Simulation summary

crystal  symmetry  case  method  remark  result  expt.
Sb2S3  R-3m  freestanding sheet, 3 layers thick  PBE+D3(BJ)  -  average distance from each atom to its closest neighbor 2.707 angstrom; geometric thickness (center to center of the outermost atoms) 24.65 angstrom; mean interlayer distance 9.078 angstrom  -
HfSiC2  P3m1  (11-20) face, 6.6 Å thick film  DFT-PBEsol  -  average distance from each atom to its closest neighbor 1.929 angstrom; slab thickness d between the centres of the outermost atoms 5.239 angstrom; minimum nearest-neighbour distance 1.785 angstrom  -
AcOBr  P4/nmm  -  DFT-r2SCAN  -  average high-frequency dielectric constant 4.063; static refractive index n(0) averaged over directions 2.016; optical anisotropy Δn (ne − no) -0.039  -
Ga2AlAs2Sb  Imm2  (010) face, 4.1 Å thick film  HSEsol  -  calculated band gap 1.79 eV  -
LaYP2O8  I-4m2  -  DFT-PBEsol  -  Voigt–Reuss–Hill shear modulus 47.40 GPa; Hill-averaged Young's modulus 127.1 GPa; Γ-point frequency of the computational cell's topmost phonon branch 1038 1/cm; mixing enthalpy with respect to I41/amd YPO4 and I41/amd LaPO4 21.83 meV per atom; Voigt-Reuss-Hill Poisson ratio ν_VRH 0.340; polycrystalline P-wave velocity 6.572 km s⁻¹  -
TaC  -  slab cut parallel to the (11-20) plane, ~8 Å thick, outermost Ta replaced by Nb  DFT-PBEsol  doubtful  DOS within ~0.2 eV of EF 0.380 states/eV per atom  -
YF3  P-3m1  (10-10) face, 13.6 Å thick film  DFT-PBEsol  -  E_surf 0.36 J/m²  -
Pb3GeSn2  P3m1  (11-20) face, 7.1 Å thick film  PET-OMAD-S (machine-learned potential)  -  E_surf 0.36 J/m²  -
Ga2Al3As5  -  slab cut parallel to the (100) plane, parent-cubic {110} orientation, thickness of about 8 Å, with replacement of the outermost arsenic by antimony  DFT-PBE  -  average distance from each atom to its closest neighbor 2.498 angstrom; geometric thickness (center to center of the outermost atoms) 7.198 angstrom; nearest-neighbor distance between a substituted site and the rest of the film 2.603 angstrom  -
Nb2Cr2CN  P4mm  (110) face, 6.4 Å thick film  DFT-PBE  doubtful  DOS within ~0.2 eV of EF 0.608 states/eV per atom  -
Zr2GeSiO8  I-4  neutral vacant Zr site (site 1 of 2), 24 atoms per supercell  DFT-r2SCAN  -  total spin magnetic moment of the cell 4 μ_B; largest single-site spin moment (m_max) 0.551 μ_B  -
MgGeO3 ilmenite  -  (0001) face, 13.8 Å thick film  DFT-PBEsol  -  E_surf 1.04 J/m²  -
HfTiSi2C4  P3m1  -  DFT-PBE  doubtful  static dielectric constant 18.0  -
Na2O  Fm-3m  -  DFT-PBE  -  calculated band gap 1.80 eV  -
β-Ge3N4  -  C replacing N (site 1 of 2), 1 in every 16 substituted  WC  -  total spin magnetic moment of the cell 1 μ_B; largest single-site spin moment (m_max) 0.257 μ_B  -
alpha-quartz GeO2  -  -  DFT-PBE  -  atomic volume 14.4 Å³/atom  volume = 13.53 Å³/atom (diffraction)